First-principles data

| formula | space group | case | functional | result | experiment |
|---|---|---|---|---|---|
| Zr₆NiTe₂ | No. 189 | -2.4% biaxial strain parallel to (101̄0), zero out-of-plane strain | LDA | calculated VBM–CBM gap 0.00 eV | - |
| 2H-copper(I) gallium oxide | - | - | r2SCAN | cell volume per atom 10.9 Å^3/atom | CuGaO2 (R-3m): volume = 11.32 Å³/atom (diffraction) |